formula; space group; system; experiment; theory; remark; result
YTe2S; Cmcm; -; -; r2SCAN+D4; -; net magnetic moment 0.00 μB per atom
Ta5Ge; Cmmm; -; -; r²SCAN; -; formation energy -0.12 eV per atom
SmCu4Ag; F-43m; (110) surface, slab: large; -; r²SCAN; -; "adsorption energy of H2O by r2SCAN -0.90 eV; adsorption energy of NH3 by r2SCAN -1.04 eV; adsorption energy of H2O less that of NH3 by r2SCAN 0.136 eV"
SnTe3; P4/mmm; -; -; HSE; -; calculated band gap 0.00 eV
RuCaO4; I4_1/a; -; -; r²SCAN; -; volume 12.9 Å³ per atom
MgAl2S4; R-3m; (0001) surface; -; r2SCAN+rVV10; -; ionization potential 5.60 eV
Zn3Mo; I4/mmm; -; -; r²SCAN; -; formation energy 0.19 eV per atom
Ga2ZnSc; P4/mmm; -; -; r²SCAN; -; volume 16.5 Å³ per atom
Ti6Al2C; P-3m1; (10-10) surface; -; the study of adsorption in HSE06+D4 (starting from r2SCAN's structures); -; adsorption energy of H by HSE06+D4 -1.38 eV
Sb2Se2S; R-3m; -; -; r2SCAN+rVV10; -; "density 5.50 g/cm³; cohesive energy 3.09 eV/atom"
Cu2CaS2; P-3m1; -; -; r²SCAN; -; formation energy -1.10 eV per atom
Lu3Ga5O12; Ia-3d; -; -; r²SCAN; -; "shear modulus 92 GPa; Young's modulus 237 GPa"
enargite-type Cu3PSe4; -; -; band gap = 1.35 eV (optical band gap); HSE; -; calculated least direct gap 1.09 eV
HfCu2Ba2Se5; C2/m; -; -; r²SCAN; -; formation energy -1.50 eV per atom
PdMoSi; Pnma; -; -; r²SCAN; -; "shear modulus 78 GPa; Young's modulus 210 GPa"
In2CuSc; I4/mmm; -; -; r²SCAN; -; net magnetic moment 0.00 μB per atom
Ga2BeGeN4; I-42m; (102) facet; -; r²SCAN; -; ionization potential 5.50 eV
Sc4Sb3; I-43d; (100) facet; -; BEEF-vdW, on RPBE's structures; -; adsorption energy of O by BEEF-vdW -3.87 eV
ScPrSi; I4/mmm; -; -; r2SCAN+rVV10; 4f moments left out; net magnetic moment 0.33 μB per atom
NaC6H3O5N2·H2O; C2; -; -; r2SCAN+rVV10; -; formation energy -0.46 eV per atom
Ho2Sn2O7; Fd-3m; (110) surface; -; r²SCAN; -; surface energy 2.17 J/m²
Ba3AsP2; P-62m; -; -; r2SCAN+rVV10; -; "binding energy of a hydrogen-like donor 43.4 meV; orbital radius of a hydrogen-like donor 12.5 Å; static permittivity that screens a point charge 13.3"
V2MnAg2BaO8; P-3; -; -; r2SCAN+U; -; bulk modulus 88 GPa
YRbCs2F6; Fm-3m; (100) facet; -; r²SCAN; perhaps lowered by a distortion; surface energy 0.30 J/m²
NpBi6O12; R-3; -; -; r²SCAN; the magnetic order is undecided; "largest atomic moment 1.03 μB; magnetisation 0.04 T; lead of parallel spins over the best other order 0.0 meV per magnetic atom"
GaCo10B3; Fm-3m; -; -; r²SCAN; -; "density 8.27 g/cm³; energy above competing phases 64 meV/atom; cohesive energy 4.99 eV/atom; states at Fermi level 0.92 per eV per atom"
Al2GdGe2; P-3m1; -; -; r²SCAN; -; "density 5.64 g/cm³; energy above competing phases -47 meV/atom; cohesive energy 4.27 eV/atom; states at Fermi level 0.33 per eV per atom"
delafossite ScCuO2; R-3m; (01-12) facet; -; the study of adsorption in HSE06 (starting from r2SCAN's structures); -; adsorption energy of H by HSE06 1.19 eV
Hg2PbI6; C2/m; -; -; r2SCAN+rVV10; -; "density 6.06 g/cm³; energy above competing phases 27 meV/atom; cohesive energy 1.92 eV/atom"
GaSrGeH; P3m1; -; -; HSE; -; calculated band gap 1.04 eV
Cu8Ge; Cmcm; -; -; r2SCAN+rVV10; -; "mean surface energy of the equilibrium shape 1.67 J/m²; flatness of the equilibrium shape 1.039; elongation of the equilibrium shape 1.07; sphericity of the equilibrium shape 0.94; formation energy of a 5 nm particle 0.154 eV per atom"
Rh3Fe4CoZn4O16; C2/m; -; -; HSE; -; calculated band gap 2.45 eV